{"compound": "hexagonal Ti₆InSn", "space_group": "#187", "method": "MACE-MPA-0 (machine-learned potential)", "atomic volume [A^3/atom]": 18.0}
{"compound": "tetragonal FrLiCuPo₂", "space_group": "#119", "method": "r2SCAN", "atomic volume [A^3/atom]": 33.0}
{"compound": "tetragonal SrMgZnSi₂", "space_group": "#119", "method": "SCAN", "atomic volume [A^3/atom]": 20.4}
{"compound": "RuCoPbO6", "space_group": "P312", "method": "r2SCAN", "atomic volume [A^3/atom]": 12.0}
{"compound": "GaAl3N2P2", "space_group": "Cmm2", "method": "HSE06", "atomic volume [A^3/atom]": 14.9}
{"compound": "monoclinic MgAs₂O₆", "space_group": "#12", "method": "PBEsol", "atomic volume [A^3/atom]": 12.5}
{"compound": "cubic NaAu₃TiTe₄", "space_group": "#215", "method": "SevenNet-l3i5 (machine-learned potential)", "atomic volume [A^3/atom]": 32.1}
{"compound": "ReB2-type RuB2", "space_group": "P63/mmc", "system": "+2% uniaxial strain along [0001]", "experiment": "unstrained RuB2 (Pmmn): volume 8.97 Å³/atom (diffraction)", "method": "rev-vdW-DF2", "atomic volume [A^3/atom]": 9.0}
{"compound": "CdI2-type tin diselenide", "system": "uniaxially strained by +1% along [0001]", "experiment": "unstrained SnSe2 (P-3m1): volume 25.73 Å³/atom (diffraction)", "method": "r2SCAN+D3(BJ)", "atomic volume [A^3/atom]": 26.5}
{"compound": "orthorhombic Ga₅AlN₆", "space_group": "#65", "system": "+2% equibiaxial strain in (001)", "method": "PBEsol", "atomic volume [A^3/atom]": 9.4}
{"compound": "chalcopyrite zinc germanium arsenide", "system": "uniaxially strained by -1% along [100]", "experiment": "unstrained ZnGeAs2 (I-42d): volume 22.40 Å³/atom (diffraction)", "method": "PBEsol", "atomic volume [A^3/atom]": 22.3}
{"compound": "tetragonal ScRhPt₂", "space_group": "#123", "method": "PBEsol", "atomic volume [A^3/atom]": 15.1}
{"compound": "monoclinic Ge₂BiGaSe₅", "space_group": "#8", "method": "r2SCAN", "atomic volume [A^3/atom]": 28.0}
{"compound": "tetragonal silver aluminum telluride", "space_group": "#115", "experiment": "AgAlTe2 (I-42d): volume 29.31 Å³/atom (diffraction)", "method": "LAK", "atomic volume [A^3/atom]": 32.4}
{"compound": "cubic antiperovskite Mg₃NSb", "system": "pressure: 15 GPa", "method": "r2SCAN", "atomic volume [A^3/atom]": 14.3}
{"compound": "orthorhombic RhInSn", "space_group": "#46", "method": "optB88-vdW", "atomic volume [A^3/atom]": 21.0}
{"compound": "monoclinic Li₂AlIrO₄", "space_group": "#10", "method": "HSE06", "atomic volume [A^3/atom]": 8.9}
{"compound": "orthorhombic InAl₂NAs₂", "space_group": "#44", "system": "-0.75% equibiaxial strain in (100)", "method": "PET-OMat-S (machine-learned potential)", "atomic volume [A^3/atom]": 20.0}
{"compound": "monoclinic WAlO₄", "space_group": "#12", "experiment": "volume 9.78 Å³/atom (diffraction)", "method": "r2SCAN", "atomic volume [A^3/atom]": 9.9}
{"compound": "hexagonal BaCa", "space_group": "#194", "method": "PBEsol", "atomic volume [A^3/atom]": 48.1}
{"compound": "Zr4Ag3In", "space_group": "P4/mmm", "method": "r2SCAN", "atomic volume [A^3/atom]": 20.2}
{"compound": "Zr4AuAg", "space_group": "P4/mmm", "method": "MACE-MPA-0 (machine-learned potential)", "atomic volume [A^3/atom]": 21.4}
{"compound": "Sn5PbAs6", "space_group": "Cm", "method": "HSE06+D3(BJ)", "atomic volume [A^3/atom]": 26.1}
{"compound": "Cu2InGaO4", "space_group": "P2/m", "method": "LDA", "atomic volume [A^3/atom]": 11.9}